Calculated properties

Mo₂WSe₄Te₂, sulfur incorporated on the selenium sublattice (S_Se) (site 2 of 4) in a sheet, site fraction 1/12 by r2SCAN (remark: doubtful) => IP 5.58 eV
Cu₂MgSiSe₃Te (Cm), (010)-oriented surface, 8.2 Å thin film by r2SCAN+SOC => IP 5.67 eV
AgSbS (Pnma), (100)-oriented surface, 6.2 Å thin film by HSE06 => IP 5.17 eV
Ag₂MgGeS₄ (I4̄), (100)-oriented surface, 8.5 Å thin film by HISS => IP 7.09 eV
CuGeSiP₃, film, in (010) orientation,, ca. 8 Å thick, in the ordered crystal's own setting by r2SCAN => IP 5.29 eV
MgCd2Hg2Te5 (R3m), (11-20) surface, 9.2 Å film by MS1 => IP 5.28 eV
Zn₂Cd₃Se₂Te₃ (Imm2), (100)-oriented surface, 4.3 Å thin film by PBEsol+D3(BJ) => IP 5.31 eV
K₂RbH₂F (I4/mmm), (100)-oriented surface, 7.9 Å thin film by HLE17 => IP 4.43 eV
alpha-rhombohedral B, (101̄1)-oriented surface, 4.0 Å thin film by HSE06 => IP 5.40 eV
B4PAsSb2 (R3m), (11-20) surface, 8.7 Å film by LDA => IP 5.11 eV
TaN (I41md), (110) surface, 13.3 Å film by PBEsol => IP 3.25 eV
Al₄InP₃Sb₂ (R3m), (112̄0)-oriented surface, 4.1 Å thin film by r2SCAN => IP 5.75 eV
Cs₂NaFeH₆ (cesium sodium iron hydride) (P3̄m1), (112̄0)-oriented surface, 9.2 Å thin film by HSE06 => IP 3.64 eV
SnPbSSe (R3̄m), (101̄0)-oriented surface, 6.0 Å thin film by rMS-RPBEl => IP 4.72 eV
CdTe (Pbca), (110) surface, 9.0 Å film by r2SCAN => IP 5.79 eV; vs experiment: CdTe (F-43m): ionisation energy = 5.8 eV ((110) face)
AuCuCs₂Cl₂Br₄ (I4/mmm), (100)-oriented surface, 11.2 Å thin film by r2SCAN => IP 5.87 eV
Pb₃Mg₂S₃Se₂ (R3m), (112̄0)-oriented surface, 8.1 Å thin film by HISS+SOC (remark: doubtful: the cells may differ in a second way, such as a distortion that only some of them made, so their differences needn't come from the stated change) => IP 5.78 eV
In₂Al₃Sb₅ (indium aluminum antimonide) (Imm2), (100)-oriented surface, 8.9 Å thin film by r2SCAN => IP 5.01 eV
FrKCl2 (R-3m), (11-20) surface, 4.7 Å film by r2SCAN => IP 6.10 eV
RbY₂TlS₄ (rubidium yttrium thallium sulfide) (P6̄m2), (112̄0)-oriented surface, 8.0 Å thin film by PBEsol => IP 4.51 eV
CdSbP (C2), (100)-oriented surface, 8.8 Å thin film by MS0 => IP 4.98 eV
GdCrO₃ (gadolinium chromium oxide) (Pnma), (100)-oriented surface, 11.0 Å thin film by HSE06 (remark: not the ground state) => IP 5.80 eV
FrK₂H₃ (francium potassium hydride) (P3̄m1), (112̄0)-oriented surface, 8.3 Å thin film by PBEsol => IP 3.20 eV
Mg₂HgSe₃ (magnesium mercury selenide) (Cc), (010)-oriented surface, 12.7 Å thin film by HSE06 => IP 6.59 eV